DFT results

[MACE-MPA-0 (machine-learned potential)] TiP-type ZrAs in P63/mmc, +1.2% biaxial strain in the (0001) plane: ΔE vs. the undeformed cell = 2.902 meV/atom, avg. in-plane stress (+ = tension) = 1.848 GPa
[RPBE+D3+SOC] rock-salt MgSe, ε_[110] = +1.5%, uniaxial: effective mass of electrons = 0.30 m₀
[PBEsol] N2 Si1 Zn1 in R-3m, No. 166, (0001) biaxial strain, ε = -0.8%: elastic constant C13 = 109.5 GPa, elastic constant C33 = 522.5 GPa, elastic constant C44 = 67.41 GPa, ΔE vs. the undeformed cell = 2.600 meV/atom, avg. in-plane stress (+ = tension) = -5.289 GPa, νH = 0.286
[PBE] Ge4 Ta1 W1 in P4/mmm, No. 123: ΔHf = -0.06 eV per atom
[SevenNet-l3i5 (machine-learned potential)] C1 Mo1 Ti1 in R3m, No. 160: elastic constant C44 = 51.69 GPa, νH = 0.353, vL (polycrystal) = 6.324 km/s, polycrystalline shear wave velocity = 3.013 km/s, Debye temperature (elastic) = 432.7 K
[r2SCAN] Ca1 Cl2 in Fm-3m, No. 225: volume per atom = 25.1 Å³/atom [measured: Ca1 Cl2 (Pnnm): volume 28.09 Å³/atom (diffraction)]
[PET-OMAD-S (machine-learned potential)] I2 Sr1 in Fm-3m, No. 225: lowest Γ-point phonon frequency excluding acoustic modes (imaginary reported as negative) = 80.09 cm⁻¹
[r2SCAN] Cu1 S2 Sc1 in P3m1, No. 156: a = 3.737 angstrom, length of lattice vector c = 6.005 angstrom, volumetric mass density = 3.948 g cm⁻³, nearest-neighbor distance averaged over all atoms = 2.344 angstrom [measured: a = 3.733, c = 6.098 Å (diffraction)]
[r2SCAN] W: EPC constant λ = 0.257, electronic mean free path at T = 300 K = 19.27 nm [measured: electron–phonon coupling constant 0.28 (empirical, from tunnelling, Tc and specific heat)]
[r2SCAN] Ir2 Pt1 Rh1 in I4/mmm, No. 139: Debye temperature (elastic) = 401.4 K
[PET-OMat-S (machine-learned potential)] Ca1 Ga1 in Cmcm, No. 63: volume per atom = 26.3 Å³/atom
[LDA+SOC] Ca1 Cu5 in P6/mmm, No. 191: electronic density of states near the Fermi level (within about 0.2 eV) = 0.428 states/eV per atom
[r2SCAN] W2BSi in P-6m2, on the lattice of W2CSi: electronic density of states near the Fermi level (within about 0.2 eV) = 0.656 states/eV per atom, mean Fermi velocity ⟨vF⟩ = 3.674 10⁵ m/s, Drude ħω_p (rms average over x, y and z) = 4.944 eV, Drude ħω_p (ab-plane component) = 4.212 eV, Drude plasma energy ħω_p along the c axis = 6.151 eV, bulk resistivity × MFP, directional mean = 8.772 10⁻¹⁶ Ω m²
[r2SCAN] ThCr2Si2-type BaPd2As2: volumetric mass density = 7.765 g cm⁻³, nearest-neighbor distance averaged over all atoms = 2.753 angstrom, a = 4.494 angstrom, length of lattice vector c = 10.59 angstrom, average of the 16 shortest interatomic distances from the Ba site = 3.471 angstrom [measured: a = 4.489, c = 10.322 Å (ThCr2Si2-type tetragonal, single crystal, 300 K, powder X-ray diffraction)]
[HSE06@PBE] BaS in Fm-3m, on the lattice of SrS: theoretical direct band gap = 2.553 eV [measured: unstrained BaS (NaCl type, Fm-3m): smallest direct gap 3.94 eV (single crystal, 2 K, direct gap at X point)]
[r2SCAN] AlB2-type ScB2 in P6/mmm, No. 191, (10-10) biaxial strain, ε = -0.8%: theoretical energy gap = 0.00 eV [measured: unstrained ScB2 (P6/mmm): band gap 0 eV (a metal, no gap)]